Simulation summary

AM05 gives NbCr3Al2C2 [P3m1] a V/N of 11.7 Å³/atom.

HSE06 predicts that chalcopyrite copper indium sulfide [I-42d, #122] has a V/N of 21.5 Å³/atom. In the lab, it shows a volume of 21.04 Å³/atom (diffraction).

PET-OMAD-S (machine-learned potential) gives monoclinic Sn4Si7C [Pm, #6] a V/N of 22.0 Å³/atom.

r²SCAN gives orthorhombic Zr3TiSe4 [Fdd2, #43] (ε_biax = -1.6% in the (100) plane) a V/N of 19.1 Å³/atom.

HSE06 predicts that tetragonal HfTi4N5 [I4/mmm, #139] (under uniaxial strain of +1.5% in the [110] direction) has a V/N of 9.9 Å³/atom.

CHGNet 0.3.0 (machine-learned potential) predicts that orthorhombic Ba5Bi4 [Cmce, #64] has a V/N of 45.2 Å³/atom.

HSE06 predicts that orthorhombic silica (SiO2) [Ama2, #40] has a V/N of 15.6 Å³/atom. Experiment gives SiO2 (P3221) a volume of 12.58 Å³/atom (298 K, diffraction).

r²SCAN predicts that orthorhombic TiZr2N [Immm, #71] has a V/N of 16.9 Å³/atom.